compound	symmetry	system	theory	remark	result	observed
orthorhombic Sn	No. 69	-	r²SCAN	-	density of states within about 0.4 eV of the Fermi level 0.523 states/eV per atom; highest zone-centre vibration of the computed cell 71.65 cm⁻¹; Drude plasma energy (mean over directions) 11.35 eV; resistivity times mean free path, ρλ (mean over directions) 6.226 10⁻¹⁶ Ω m²	-
YPdAuAg	I-4m2	-	GAM	doubtful: it includes the strain energy of another functional's geometry	energy of formation -0.41 eV/atom	-
LaInO3	P63/mmc	-3% uniaxial strain along [11-20]	HSE	-	theoretical smallest direct gap 3.993 eV; energy relative to the unstrained cell 6.429 meV/atom; uniaxial stress, positive in tension -4.402 GPa	-
tetragonal RuRbKO₂Cl₄	No. 119	-	r²SCAN	-	volume 24.9 Å³/atom	-
monoclinic La₆N₄SO	No. 12	-	GGA-PBEsol	-	density of states within about 0.4 eV of the Fermi level 0.255 states/eV per atom	-
orthorhombic CaSiPAs	No. 24	-	r²SCAN	-	hole mass (harmonic mean over directions) 0.369 m_e	-
rhombohedral Ga₂Zn₂O₅	No. 160	+3% biaxial strain in the (10-10) plane	HSE	-	lowest optical phonon at the zone centre (negative if imaginary) 57.32 cm⁻¹	-
monoclinic Hg₃PbSe₂Te₂	No. 8	-	AM05	-	theoretical smallest direct gap 0.192 eV	-
monoclinic SnMg₂GeO₆	No. 12	-	WC	-	energy of formation -2.02 eV/atom	-
hexagonal Cd₃Ti₄	No. 191	-	HSE	-	net moment 0.24 μB/atom	-
RbTlBa2Br6	R3	on the lattice of KTlBa2Br6	r2SCAN-L	-	theoretical band gap 4.51 eV	-
tetragonal AuLa₂Ba	No. 99	-	GGA-PBEsol	-	lowest optical phonon at the zone centre (negative if imaginary) 48.32 cm⁻¹	-
trigonal SrBa₂S₃	No. 164	-	GLLB-SC	-	theoretical band gap 4.57 eV	-
ZnCdAs2O7	Cc	-	HSE	doubtful: the cell and its end members may not have kept one structure	energy of mixing from Zn2As2O7 and Cd2As2O7 in the C2/c structure 12.12 meV/atom	-
rhombohedral ZnMg₄O₅	No. 166	-	PET-OMAD-S (machine-learned potential)	-	volume 9.4 Å³/atom	-
tetragonal Al₂GaN₃	No. 129	+2.4% biaxial strain in the (110) plane, other dimensions held	HSE	-	theoretical band gap 3.14 eV	Al2GaN3 (alloy, P63mc): band gap = 4.87 eV (film, optical transmittance and reflectance)